RbCsO2 (space group Imm2), (100) face, 8.4 Å film by GGA-PBEsol -> specific surface energy 0.37 J m⁻²
B3 magnesium selenide, (110) face, 10.5 Å film by HSE06@PBE -> E_vac − E_VBM 6.85 eV
Si2GeN4 (space group P2_1/m) by r²SCAN -> excess enthalpy over a mechanical mixture of P63/m Si3N4 and P63/m Ge3N4 7.983 meV per atom
yellow thallium monoiodide by LDA -> volume per atom 35.4 Å3/atom [measured: volume = 38.86 Å³/atom (diffraction)]
Rh (space group Fm-3m), (311) surface, 6.8 Å film by GGA-PBEsol -> DOS near E_F (about ±0.2 eV) 1.678 states/eV per atom
titanium(III) nitride (TiN), (001) face, 10.6 Å film by GGA-PBE -> specific surface energy 1.26 J m⁻²
wurtzite cadmium monosulfide by PBE0@PBE -> calculated VBM–CBM gap 2.68 eV [measured: band gap = 2.4 eV (295 K)]
nickel disilicide (NiSi2) (space group Fm-3m), Pt substituting for Ni (PtNi), 1 in 8 by GGA-PBE (remark: doubtful: it includes the strain energy of another functional's geometry) -> substitution energy E_sub 0.15 eV
Cr2In (space group I4/mmm), (110) surface, 6.4 Å film by LDA -> DOS near E_F (about ±0.2 eV) 1.124 states/eV per atom
gallium monoselenide (GaSe) (space group P6_3/mmc) by LDA (remark: doubtful: it includes the strain energy of another functional's geometry) -> ΔH_f -0.39 eV per atom [measured: GaSe (phase not stated): formation enthalpy = -161.2 kJ/mol, or -0.8354 eV/atom]
copper silver sulfide (AgCuS) (space group Cmcm), Au substituting for Ag (AuAg), 1 in 8 by HSE06+D3(BJ) -> calculated largest spacing between adjacent energy levels near the Fermi level 1.012 eV, calculated electronic gap between occupied and empty levels 1.012 eV [measured: undoped AgCuS (room-temperature orthorhombic (beta), Cmc21): band gap = 0.9 eV (optical diffuse reflectance)]
CdMgSTe (space group Pmm2) by PBE0@PBE -> calculated VBM–CBM gap 2.63 eV
GaBiO3 (space group R3c), (11-20) face, 8.3 Å film by r2SCAN+rVV10 -> E_vac − E_VBM 6.68 eV
In3Ga2AlP6 (space group Pm) by GFN1-xTB (tight binding) -> arithmetic mean of the Voigt and Reuss shear moduli 30.76 GPa, Young's modulus (Voigt–Reuss–Hill average) 80.78 GPa, maximum phonon frequency at Γ (simulation cell) 385.6 cm⁻¹, Poisson's ratio (Hill) 0.313, estimated Vickers hardness (empirical correlation) 4.644 GPa, longitudinal wave speed c_L in a polycrystal 5.294 km s⁻¹
NbSbF (space group R3m), (11-20) face, 6.1 Å film by GGA-PBEsol -> DOS near E_F (about ±0.2 eV) 0.378 states/eV per atom
Ni4PdCoSi12 (space group Cmmm) by LAK (remark: doubtful: it includes the strain energy of another functional's geometry) -> excess enthalpy over a mechanical mixture of I4/mmm CoNi2Si6 and I4/mmm PdNi2Si6 9.104 meV per atom
CuCrSe2 (space group R3m), (11-20) surface, 5.5 Å film by LDA -> mean nearest-neighbor separation 2.340 Å, slab thickness between the outermost nuclei 3.960 Å, shortest interatomic distance 2.291 Å
copper chromium disulfide (CuCrS2) (space group R3m), (11-20) face, 6.9 Å film by vdW-DF2 (remark: doubtful: it includes the strain energy of another functional's geometry) -> specific surface energy 0.67 J m⁻²
merenskyite (palladium ditelluride), under -1% of biaxial strain in the (0001) plane by GGA-PBEsol -> DOS near E_F (about ±0.4 eV) 0.478 states/eV per atom
alpha-LiGaO2 (space group R-3m) by GGA-PBEsol -> calculated VBM–CBM gap 3.98 eV [measured: LiGaO2 (Pna21): band gap = 5.2 eV]
GaMg2Be9 (space group P-62m) by GGA-PBE -> DOS near E_F (about ±0.4 eV) 0.176 states/eV per atom
Bi3AsAl4O12 (space group R3m) by GGA-PBE -> ΔH_f -2.06 eV per atom
gamma-CuTi-type AgTi, (100) face, 8.6 Å film by GGA-PBEsol -> specific surface energy 1.84 J m⁻²
Sn2GeSi (space group P3m1) by LDA -> elastic modulus C33 124.1 GPa, elastic modulus C44 25.58 GPa, Poisson's ratio (Hill) 0.293, estimated Vickers hardness (empirical correlation) 4.191 GPa
CsCl-type FeTi, (110) face, 4.1 Å film by r²SCAN -> work function 4.32 eV
Pb4Te3S (space group Pm-3m) by GGA-PBE (remark: doubtful: the cell and its end members may not have kept one structure) -> excess enthalpy over a mechanical mixture of Fm-3m PbS and Fm-3m PbTe 58.63 meV per atom
Ru3Rh (space group Imm2) by PBE+SOC -> calculated VBM–CBM gap 0.00 eV
TaMoW2N4 (space group P3m1), (11-20) face, 5.8 Å film by GGA-PBE -> specific surface energy 2.33 J m⁻²
FeB-type titanium monosilicide (space group Pnma) by optB86b-vdW -> DOS near E_F (about ±0.2 eV) 0.300 states/eV per atom
RuScB (space group P31m), neutral B monovacancy (VB) (9-fold site), 27-atom cell by GGA-PBEsol -> DOS near E_F (about ±0.4 eV) 0.551 states/eV per atom
ZrHfN2 (space group P4/mmm), (110) face, 4.5 Å film by MACE-MPA-0 (machine-learned potential) -> specific surface energy 1.35 J m⁻²
MoSSe (space group P-6m2), Sb substituting for Mo (SbMo) (next to 6 S), 1 in 8 by vdW-DF-cx (remark: doubtful) -> net magnetic moment of the simulation cell (spin only) 0.181 μB, largest atomic spin magnetic moment 0.048 μB